Simulation summary

* Li4RuIrO6 in C2: PBE formation enthalpy -1.46 eV per atom
* rutile-type tungsten dioxide: RPBE (remark: doubtful) electronic density of states near the Fermi level (within about 0.2 eV) 0.298 states/eV per atom
* alpha-lithium aluminate in R-3m, uniaxially strained by +1.6% along [1-100]: GW (G0W0 from PBE) theoretical bandgap 8.66 eV
* TaNbW2C2N2 in Pmm2: r2SCAN electronic density of states near the Fermi level (within about 0.2 eV) 0.114 states/eV per atom
* GeTiO3 in Amm2: PBE average volume per atom 12.7 A^3/atom
* NiSi2 (nickel disilicide) in I4/mcm, (001) plane strained biaxially by +2.4%: PBEsol out-of-plane strain normal to (001) -1.294 %
* SnGe2Te3 in P1, P1-ordered, unlike-pair fraction 56%: PBEsol (remark: doubtful: the gap is so narrow that the bands may be crossed or inverted) theoretical bandgap 0.07 eV
* Zn3Se2S in Cmc21: MACE-MPA-0+D3(BJ) (machine-learned potential) formation enthalpy -0.74 eV per atom
* Li3Bi (lithium bismuthide) in P63/mmc: HSE06@PBE theoretical bandgap 0.88 eV [measured: Li3Bi (Fm-3m): band gap = 0.7 eV (thermal gap)]
* smithsonite (zinc carbonate), uniaxially strained by -2.4% along [0001]: PET-MAD-S 1.6 (machine-learned potential) (remark: without LO-TO splitting) ω_max(Γ) 1394 cm⁻¹ [measured: unstrained ZnCO3 (R-3c): highest zone-centre phonon = 1408 cm⁻¹ (powder, Raman)]
* Zn2Sn2Se3Te3 in Cm: r²SCAN+D3(BJ) (remark: doubtful) electronic density of states near the Fermi level (within about 0.2 eV) 0.337 states/eV per atom
* δ-molybdenum mononitride in P63mc, (0001) plane strained biaxially by +1%: MACE-MPA-0 (machine-learned potential) strain energy Es 3.073 meV per atom, average of the two in-plane principal stresses (tension taken as positive) 4.851 GPa
* B2NP in Cm, (001) plane strained biaxially by -0.75%: MACE-MPA-0 (machine-learned potential) average volume per atom 8.8 A^3/atom
* CoPtNi2 in P4mm: EAM (force field) C44 98.22 GPa, Poisson's ratio (Hill) 0.352, longitudinal wave speed cL in a polycrystal 4.496 km/s, vt (polycrystal) 2.150 km/s, elastic Debye temperature θD 316.7 K
* rutile germanium dioxide, uniaxially strained by -2.4% along [001]: rigid-ion Morse (force field) strain energy Es 8.429 meV per atom, σ_uniaxial (tensile > 0) -12.20 GPa
* Ti2TaCu3 in P3m1: PBEsol electronic density of states near the Fermi level (within about 0.2 eV) 1.070 states/eV per atom
* Zr6NbN7 in R-3m, -1% biaxial strain in the (0001) plane: PBEsol unit-cell parameter a 3.170 Å, length of lattice vector c 55.28 Å, ρ 7.643 g/cc, average nearest-neighbour interatomic distance 2.250 Å, distance from niobium to the closest atom in its first coordination shell 2.215 Å, longest Nb bond length in the first coordination shell 2.215 Å
* Ti2PdNiSi4 in Pm, uniaxially strained by +3.6% along [001]: PBEsol theoretical bandgap 0.00 eV
* PbSnSSe in Pmm2, (001) plane strained biaxially by -0.75%: LDA theoretical bandgap 0.00 eV
* Ti5CN4 in R-3m, (11-20) plane strained biaxially by -1%: PBEsol unit-cell parameter a 2.968 Å, length of lattice vector c 36.25 Å, ρ 5.492 g/cc, average nearest-neighbour interatomic distance 2.086 Å, distance from carbon to the closest atom in its first coordination shell 2.094 Å, longest C bond length in the first coordination shell 2.108 Å
* 21R-SiC in R3m: revTPSS (remark: doubtful: it includes the strain energy of another functional's geometry) formation enthalpy -0.37 eV per atom [measured: SiC (β, cubic, F-43m): formation enthalpy = -65.3 kJ/mol (298 K)]
* KCuVN2 in P-4m2: WC electronic density of states near the Fermi level (within about 0.2 eV) 0.384 states/eV per atom, spin polarization around the Fermi energy 45.17 %, highest spin magnetic moment among all atomic sites 0.685 Bohr magnetons
* TiNiSi4 in R-3m: PBEsol average volume per atom 14.4 A^3/atom
* Fe6CoNi in P4/mmm: MACE-MPA-0 (machine-learned potential) (remark: without LO-TO splitting) ω_max(Γ) 267 cm⁻¹
* VHfTaC3 in P-3m1, uniaxially strained by -1.6% along [0001]: rVV10 theoretical bandgap 0.00 eV
* Hf2CSi in R-3m: PET-OMat-S (machine-learned potential) bulk modulus 160 GPa
* Mg3InGaO6 in R3m, -1.5% uniaxial strain along [0001]: MACE-MPA-0 (machine-learned potential) average volume per atom 12.1 A^3/atom
* δ-tungsten mononitride in P-6m2: PBE min. optical phonon freq. at Γ (imag. as negative) 451.4 cm⁻¹
* ordered Hf1.5Zr1.5O in C2: SevenNet-l3i5 (machine-learned potential) shear modulus (VRH average) 45.89 GPa, Hill Young's modulus EH 123.8 GPa
* Mo2SeS3, sheet, +0.8% biaxial strain in its plane: PW91 mh* (harmonic average over directions) 0.424 mₑ
* cubic vanadium nitride: PBE (remark: without LO-TO splitting) ω_max(Γ) 358 cm⁻¹
* Sc2AlBiO6 in R3: PBEsol unit-cell parameter a 5.384 Å, length of lattice vector c 13.71 Å, ρ 6.106 g/cc, average nearest-neighbour interatomic distance 2.008 Å, distance from bismuth to the closest atom in its first coordination shell 2.311 Å, longest Bi bond length in the first coordination shell 2.458 Å